DFT results

Fe<sub>2</sub>BaSe<sub>3</sub> (Pnma) by rVV10 -> lattice parameter a 11.840 Å, b-axis lattice constant 5.396 Å, c lattice constant 9.218 Å [experimental value: a = 11.932, b = 5.437, c = 9.165 Å (300 K, neutron powder diffraction, on the paper's own axes)]
Fe<sub>2</sub>B<sub>2</sub>O<sub>5</sub> (P-1) by MS2 -> lattice parameter a 3.282 Å, b-axis lattice constant 6.083 Å, c lattice constant 9.310 Å, unit-cell parameter α 104.03 deg, crystallographic angle β 90.62 deg, lattice angle γ 91.82 deg [experimental value: a = 3.239, b = 6.168, c = 9.387 Å (single crystal, single-crystal X-ray diffraction, on the paper's own axes)]
Y3Sc2Al3O12 (Ia-3d) by revPBE+D3 -> lattice parameter a 12.337 Å [experimental value: a = 12.324 Å]
half-Heusler SnNiTi by MS2 -> lattice parameter a 5.866 Å [experimental value: a = 5.931 Å (half-Heusler, synchrotron powder XRD)]
ZnCo2O4 (Fd-3m) by r²SCAN -> lattice parameter a 8.073 Å [experimental value: a = 8.047 Å (spinel)]
EuKGeS<sub>4</sub> (P2<sub>1</sub>) by r2SCAN0 -> lattice parameter a 6.584 Å, b-axis lattice constant 6.717 Å, c lattice constant 8.615 Å, crystallographic angle β 107.17 deg
Ca(OH)2 (P-3m1) by PBE0 -> lattice parameter a 3.597 Å, c lattice constant 4.977 Å [experimental value: a = 3.58 Å]
L21 GaTiNi<sub>2</sub> by BEEF-vdW -> lattice parameter a 5.919 Å [experimental value: a = 5.88 Å (diffraction)]
MnCuO<sub>2</sub> (C2/m) by PBE+D3 -> lattice parameter a 5.570 Å, b-axis lattice constant 2.862 Å, c lattice constant 5.906 Å, crystallographic angle β 103.47 deg [experimental value: a = 5.592, b = 2.883, c = 5.892 Å (on the paper's own axes)]
γ′-AlNi<sub>3</sub> (Pm-3m) by r²SCAN -> lattice parameter a 3.532 Å [experimental value: a = 3.57 Å (property table)]
K (Im-3m) by LAK -> lattice parameter a 5.276 Å [experimental value: a = 5.344 Å]
Ba2TbNbO6 (I4/m) by GGA-PBE -> lattice parameter a 6.007 Å, c lattice constant 8.576 Å [experimental value: a = 5.984, c = 8.482 Å (diffraction)]
hexagonal AlYO<sub>3</sub> by MS2 -> lattice parameter a 3.453 Å, c lattice constant 11.353 Å [experimental value: a = 3.68, c = 10.52 Å ((1,0)-type)]
alpha-MnAs (P63/mmc) by BEEF-vdW -> lattice parameter a 3.755 Å, c lattice constant 5.588 Å [experimental value: a = 3.72, c = 5.7 Å (NiAs type, composition may deviate from nominal)]
Ni<sub>5</sub>Pr (P6/mmm) by B3LYP -> lattice parameter a 5.010 Å, c lattice constant 4.089 Å [experimental value: a = 4.948, c = 3.973 Å (CaCu5 type)]
V5Ge3 (I4/mcm) by r2SCAN-L -> lattice parameter a 9.542 Å, c lattice constant 4.820 Å [experimental value: a = 9.566, c = 4.841 Å (polycrystal, powder X-ray diffraction)]
Na2In2GeS6 (Cc) by r²SCAN -> lattice parameter a 12.154 Å, b-axis lattice constant 7.922 Å, c lattice constant 12.405 Å, crystallographic angle β 108.70 deg [experimental value: a = 12.165, b = 7.821, c = 12.236 Å (single crystal, 293 K, single-crystal X-ray diffraction, on the paper's own axes)]
paraelectric SbSI by OFR2 -> lattice parameter a 8.619 Å, b-axis lattice constant 4.056 Å, c lattice constant 10.246 Å [experimental value: a = 8.52, b = 4.1, c = 10.13 Å (diffraction, on the paper's own axes)]
1T-ZrS2 (P-3m1) by PBE0 -> lattice parameter a 3.676 Å, c lattice constant 6.619 Å [experimental value: a = 3.661, c = 5.825 Å (CdI2 type)]
CsCl-type CoTi by PBE0 -> lattice parameter a 3.018 Å [experimental value: a = 2.995 Å (CsCl type)]
chalcopyrite AlCuS<sub>2</sub> by revPBE -> lattice parameter a 5.379 Å, c lattice constant 10.624 Å [experimental value: a = 5.334, c = 10.444 Å (chalcopyrite)]
B2 AlNi (Pm-3m) by BLYP -> lattice parameter a 2.922 Å [experimental value: a = 2.887 Å (B2)]
Bi<sub>2</sub>Sr<sub>2</sub>O<sub>5</sub> (Pnma) by HSE -> lattice parameter a 14.607 Å, b-axis lattice constant 6.158 Å, c lattice constant 7.670 Å [experimental value: a = 14.307 Å (powder XRD, on the paper's own axes)]
cementite (Fe<sub>3</sub>C) (Pnma) by PBE0 -> lattice parameter a 5.273 Å, b-axis lattice constant 6.448 Å, c lattice constant 4.743 Å [experimental value: a = 5.084, b = 6.755, c = 4.516 Å (280 K, diffraction, on the paper's own axes)]
Zr<sub>5</sub>Ge<sub>3</sub> (P6<sub>3</sub>/mcm) by vdW-DF-cx -> lattice parameter a 8.025 Å, c lattice constant 5.560 Å [experimental value: a = 7.99, c = 5.59 Å (D8_8)]
ZrS<sub>3</sub> (P2<sub>1</sub>/m) by PBE+D3 -> lattice parameter a 5.085 Å, b-axis lattice constant 3.609 Å, c lattice constant 8.899 Å, crystallographic angle β 97.04 deg [experimental value: a = 5.12, b = 3.62, c = 8.98 Å (powder X-ray diffraction, on the paper's own axes)]
C14 Al<sub>2</sub>Zr (P6<sub>3</sub>/mmc) by r2SCANh -> lattice parameter a 5.278 Å, c lattice constant 8.717 Å [experimental value: a = 5.282, c = 8.748 Å (Zn2Mg type)]
rock-salt SnTe (Fm-3m) by rev-vdW-DF2 -> lattice parameter a 6.375 Å [experimental value: a = 6.33 Å (rock-salt, 300 K)]
Au<sub>2</sub>Zr (I4/mmm) by GGA-PBEsol -> lattice parameter a 3.542 Å, c lattice constant 8.730 Å [experimental value: a = 3.53 Å (MoSi2 type)]
Zn<sub>2</sub>Ca (Imma) by r2SCAN0 -> lattice parameter a 4.594 Å, b-axis lattice constant 7.367 Å, c lattice constant 7.518 Å [experimental value: a = 4.591, b = 7.337, c = 7.667 Å (on the paper's own axes)]
hcp Cd (P6<sub>3</sub>/mmc) by r2SCAN+rVV10 -> lattice parameter a 2.948 Å, c lattice constant 5.690 Å [experimental value: a = 2.979, c = 5.618 Å]
YNiSi3 (Cmmm) by GGA-PBE -> lattice parameter a 3.940 Å, b-axis lattice constant 21.041 Å, c lattice constant 3.964 Å [experimental value: a = 3.93, b = 21.021, c = 3.96 Å (single crystal, single-crystal X-ray diffraction, on the paper's own axes)]